Calculated properties

[PET-OMat-S (machine-learned potential)] Fe8 In1 (I4/mmm): Hill-averaged shear modulus GH = 65.53 GPa, E_Hill = 167.3 GPa, single-crystal elastic constant C11 = 175.4 GPa, single-crystal elastic constant C12 = 103.0 GPa, single-crystal elastic constant C13 = 96.48 GPa, single-crystal elastic constant C33 = 182.4 GPa
[rVV10] Al1 In1 Se2 Te1 (Cm), -0.8% equibiaxial strain in (001): cell volume per atom = 26.9 Å3/atom
[HSE06] BaSiO3 (R-3m): theoretical direct gap Eg,dir = 5.593 eV
[r2SCAN+D3(BJ)] nitrogen monosulfide (P2_1/c) (remark: doubtful: a label or description may not fit the structure that was computed): lowest q = 0 optical phonon frequency ν_opt (minus sign if imaginary) = 84.90 1/cm
[PET-OMAD-S (machine-learned potential)] CrB-type vanadium monoboride (Cmcm), uniaxial strain ∥ [010]: -2.4%: cell volume per atom = 8.7 Å3/atom [experiment: unstrained VB (Cmcm): volume 9.16 Å³/atom (295 K, diffraction)]
[rVV10] Ge3 Si1 (Pmma), +3% equibiaxial strain in (010): cell volume per atom = 24.4 Å3/atom
[PET-OMAD-S (machine-learned potential)] Cd5 S1 Se2 Te2 (I4mm): cell volume per atom = 23.9 Å3/atom
[PBEsol] β-cristobalite-type germanium oxide (I-42d): theoretical bandgap = 3.79 eV [experiment: GeO2 (amorphous): optical gap 5.63 eV]
[LDA] Mg1 O1 Sc3 (Pmmm): DOS near EF (about ±0.2 eV) = 0.765 states/eV per atom
[PET-MAD-S 1.6 (machine-learned potential)] Fr2 Ga2 O1 Sb2 (C2/m): cell volume per atom = 32.2 Å3/atom
[r2SCAN] Ba1 Cu3 O4 (Cmmm), +2% equibiaxial strain in (010): maximum local spin moment = 0.567 Bohr magnetons, E_strain = 6.443 meV atom⁻¹, average in-plane stress (tensile positive) = 3.353 GPa
[v2-sregTM] Al1 Cu1 Rh2 (P4/mmm): DOS near EF (about ±0.2 eV) = 0.979 states/eV per atom, mean carrier speed at the Fermi energy = 2.863 10⁵ m/s